Calculated properties

Q: What does MACE-MPA-0 (machine-learned potential) give for Fe₃Co₃Ni₂ (Fmmm)?
A: The mean atomic volume is 11.4 Å³ per atom.

Task: estimate the r²SCAN result for CaMoO₄ (I4₁/amd).
Answer: mean atomic volume 14.9 Å³ per atom
As measured, CaMoO4 (I41/a) has a volume of 12.98 Å³/atom (diffraction).

Task: estimate the r²SCAN result for Nb6BiSb (Pm-3).
Answer: mean atomic volume 18.8 Å³ per atom

Q: What does SevenNet-0 (machine-learned potential) give for KY2MnO5 (Immm)?
A: The mean atomic volume is 13.9 Å³ per atom.